Computed values

diamond cubic Si
functional: DFT (PBEsol)
average volume per atom: 20.0 Å^3/atom
measured: volume 20.02 Å³/atom (300 K, diffraction)

CaZnO2 (No. 156), ε_biax = -4.5% in the (11-20) plane
functional: DFT (PBE)
mean high-frequency relative permittivity: 4.178
n_avg (long-wavelength limit, mean over directions): 2.044

YZn2 (Fd-3m)
functional: r2SCAN meta-GGA
νH: 0.255
longitudinal sound speed in the polycrystalline material: 4.571 km s⁻¹
transverse elastic wave velocity in the polycrystal: 2.620 km s⁻¹
elastic Debye temperature θD: 325.9 K

WVO4 (Cmmm)
functional: DFT (PBE)
average volume per atom: 10.9 Å^3/atom

MnFe2 (No. 69), under +1.5% shear between [001] and [100]
functional: DFT (PBEsol)
magnetization M: 1.70 Bohr magnetons per atom

LiC (Immm), -0.75% biaxial strain in the (100) plane
functional: DFT (PBE)
static relative permittivity: 6.3

CdCuO2 (P4/mmm)
functional: r2SCAN+rVV10
remark: doubtful
DOS near EF (about ±0.2 eV): 0.185 states/eV per atom

In2PAs (No. 115), +1.5% strain applied along the [001] axis
functional: DFT-LDA
calculated band gap Eg: 0.00 eV